First-principles data

Task: estimate the r2SCAN result for NbSi6Ta2 (space group No. 21) (+3% biaxial strain in the (001) plane).
Answer: maximum distance from Ta to its first-shell neighbors 2.926 Å and out-of-plane strain ε⊥ for the (001) orientation -0.942 %

Q: What does PBEsol give for IrRu (space group No. 187)?
A: The volume is 13.7 Å^3/atom.

Task: estimate the SevenNet-l3i5 (machine-learned potential) result for fcc titanium.
Answer: aggregate compressional wave velocity VP 5.149 km/s, transverse wave speed cT in a polycrystalline solid 1.333 km/s and Debye temperature (elastic) 175.0 K
Measurements on Ti (P63/mmc) find a longitudinal speed of sound of 6070 m/s (298 K), a transverse speed of sound of 3.125 km/s (298 K) and a Debye temperature of 420 K (compiled low-temperature limit).

Q: What does PBEsol give for a 2D sheet of indium(II) sulfide?
A: The average in-plane Young's modulus Y2D is 56.97 N/m.